Computed values

According to HISS, orthorhombic TlHgCl3 (Pnma) (structure relaxed with r2SCAN+rVV10) has a calculated E_g of 3.88 eV. In the lab, it shows a band gap of 2.74 eV (single crystal, 292 K, optical absorption edge).

According to DFT (r2SCAN), Co2Al5 (P63/mmc) has a mean atomic volume of 13.4 Å3/atom. As measured, it has a volume of 13.67 Å³/atom (diffraction).

According to vdW-DF-cx, orthorhombic barium manganese fluoride (BaMnF4) (Cmc2_1) (remark: in its own antiferromagnetic order) has a net spin moment of 0.00 μ_B/atom.

At the DFT (r2SCAN) level, NdPO4 (P21/c) shows a c33 of 199 GPa, a c44 of 57.2 GPa and a c66 of 54.9 GPa.